Computed values

r2SCAN predicts that Nb3O7F (space group Cmmm) has a band-gap shift per unit pressure of 9.5 meV/GPa, a computed dE_g/d ln V of -2.23 eV, a computed direct band gap deformation potential ∂Eg,dir/∂ln V of -3.26 eV and a bulk modulus of elasticity of 235 GPa. r2SCAN gives α-indium(III) iodate a band-gap shift per unit pressure of -67.8 meV/GPa, a computed dE_g/d ln V of 1.66 eV, a computed direct band gap deformation potential ∂Eg,dir/∂ln V of 1.43 eV and a bulk modulus of elasticity of 24.4 GPa. r2SCAN predicts that BiCuPdS3 (space group P2_12_12_1) has a band-gap shift per unit pressure of 11.3 meV/GPa, a computed dE_g/d ln V of -0.66 eV, a computed direct band gap deformation potential ∂Eg,dir/∂ln V of -0.13 eV and a bulk modulus of elasticity of 58.2 GPa. r2SCAN gives KAgO (space group I4/mmm) a band-gap shift per unit pressure of 37.9 meV/GPa, a computed dE_g/d ln V of -1.26 eV, a computed direct band gap deformation potential ∂Eg,dir/∂ln V of -1.46 eV and a bulk modulus of elasticity of 33.4 GPa. r2SCAN gives In2SiF6 (space group P-3m1) a band-gap shift per unit pressure of -120 meV/GPa, a computed dE_g/d ln V of 2.60 eV, a computed direct band gap deformation potential ∂Eg,dir/∂ln V of 0.46 eV and a bulk modulus of elasticity of 21.7 GPa. r2SCAN gives SrCaSi (space group P4/nmm) a band-gap shift per unit pressure of -40.2 meV/GPa, a computed dE_g/d ln V of 1.39 eV, a computed direct band gap deformation potential ∂Eg,dir/∂ln V of 1.30 eV and a bulk modulus of elasticity of 34.5 GPa. r2SCAN+rVV10 gives Tl5Nb2S4Br9 (space group Immm) a band-gap shift per unit pressure of -81.2 meV/GPa, a computed dE_g/d ln V of 1.93 eV, a computed direct band gap deformation potential ∂Eg,dir/∂ln V of 1.93 eV and a bulk modulus of elasticity of 23.8 GPa. r2SCAN predicts that CaZr(AsO4)2 (space group C2/m) has a band-gap shift per unit pressure of 9.9 meV/GPa, a computed dE_g/d ln V of -0.50 eV, a computed direct band gap deformation potential ∂Eg,dir/∂ln V of -0.37 eV and a bulk modulus of elasticity of 50.6 GPa. r2SCAN gives NaScP2S6 (space group Fdd2) a band-gap shift per unit pressure of -72.2 meV/GPa, a computed dE_g/d ln V of 1.04 eV, a computed direct band gap deformation potential ∂Eg,dir/∂ln V of 0.16 eV and a bulk modulus of elasticity of 14.3 GPa. r2SCAN+rVV10 predicts that matlockite-type BaIF (space group P4/nmm) has a band-gap shift per unit pressure of -82.4 meV/GPa, a computed dE_g/d ln V of 2.79 eV, a computed direct band gap deformation potential ∂Eg,dir/∂ln V of 2.79 eV and a bulk modulus of elasticity of 33.8 GPa. Experimentally, BaIF (P4/nmm) has a bulk modulus of 47 GPa. r2SCAN predicts that NiSnOS (space group P-1) has a band-gap shift per unit pressure of -18.7 meV/GPa, a computed dE_g/d ln V of 0.56 eV, a computed direct band gap deformation potential ∂Eg,dir/∂ln V of -0.67 eV, a normalized volume derivative of the magnetic moment, (V/M)(dM/dV) of 0.25 and a bulk modulus of elasticity of 30.0 GPa. r2SCAN+rVV10 gives gallium(III) antimonide (space group P4_2/mnm) a band-gap shift per unit pressure of 10.4 meV/GPa, a computed dE_g/d ln V of -0.53 eV, a computed direct band gap deformation potential ∂Eg,dir/∂ln V of -7.48 eV and a bulk modulus of elasticity of 50.9 GPa. Measurements on GaSb (F-43m) find a pressure slope of the gap of 145 meV/GPa (direct) and a bulk modulus of 57 GPa.